First-principles data

monoclinic WMo3P6As2 in Cm, no. 8, Te_{P} (site 2 of 6), 1 in every 18 substituted by r2SCAN+SOC => DOS within ~0.4 eV of EF 0.178 states/eV per atom
Ca2GeS4 in P21, Se substituting for S (site 3 of 4), 1 in 16 by r²SCAN => ΔE_sub 0.31 eV
AlB2-type chromium diboride by LDA => DOS within ~0.2 eV of EF 0.900 states/eV per atom, mean Fermi speed 2.552 10⁵ m/s, spin polarization near EF 57.78 %, largest single-site spin moment (m_max) 0.811 μ_B [measured: ordered moment = 0.5 μB (hexagonal C32 (AlB2-type), single crystal, for Cr, neutron scattering)]
tetragonal Nb5S2 (niobium sulfide) in I4/mmm, no. 139, (110) surface, thickness t = 11.8 Å by HSE06 => DOS within ~0.2 eV of EF 0.481 states/eV per atom
HfFe4Pt in F-43m, neutral Pt-on-Fe antisite, 24-atom cell by r²SCAN => DOS within ~0.4 eV of EF 0.650 states/eV per atom, spin polarization near EF -48.94 %, total magnetization of the cell 36.66 μ_B, largest single-site spin moment (m_max) 2.695 μ_B
tetragonal W2CoPt intermetallic in I4/mmm, no. 139, (100) surface, thickness t = 3.8 Å by r²SCAN => surface energy per unit area 2.95 J/m^2
tetragonal Hf5Se4 (hafnium selenide) in I4/m, no. 87, I_{Se}, 1 in every 12 substituted by LDA => DOS within ~0.4 eV of EF 0.488 states/eV per atom
monoclinic Ti12FeCo3 intermetallic in C2/m, no. 12 by r²SCAN => E_form -0.12 eV per atom
DyCuOSe in P4/nmm, (100) surface, 3.8 Å film by PBEsol (remark: not the ground state) => DOS within ~0.2 eV of EF 1.699 states/eV per atom, spin polarization near EF -95.07 %, largest single-site spin moment (m_max) 4.678 μ_B
Ba3V2O8 in R-3m by r2SCAN+SOC => calculated largest gap near EF 4.179 eV, calculated E_gap (HOMO-LUMO) 4.179 eV [measured: band gap = 3.8 eV (powder, diffuse reflectance)]
HfZrCS in P-6m2, Se substituting for S (next to 6 Hf), 1 in 8 by MS0 (remark: doubtful: it includes the strain energy of another functional's geometry) => ΔE_sub 0.80 eV
orthorhombic Y5Ir2Ga intermetallic in Fmmm, no. 69, Hg_{Ga}, 1 in every 4 substituted by r2SCAN+SOC => DOS within ~0.4 eV of EF 0.835 states/eV per atom
hexagonal Rb2KAs (rubidium potassium arsenide) in P6_3/mmc, no. 194, Si_{As}, 1 in every 8 substituted by r2SCAN+SOC => ΔE_sub 2.97 eV
MgZr3N in Pm-3m, Hf substituting for Zr, 1 in 24 by PBEsol => ΔE_sub 0.15 eV
hexagonal Mn3Ge by r2SCAN+rVV10 => DOS within ~0.4 eV of EF 0.627 states/eV per atom, spin polarization near EF -22.85 %, largest single-site spin moment (m_max) 3.384 μ_B [measured: ordered moment = 2.2 μB (hexagonal, breathing kagome, for Mn, 10 K, polarized neutron diffraction)]
monoclinic Ca2Pd6Ga intermetallic in C2/m, no. 12, (001) surface, thickness t = 17.6 Å by LDA => E_vac − EF 5.23 eV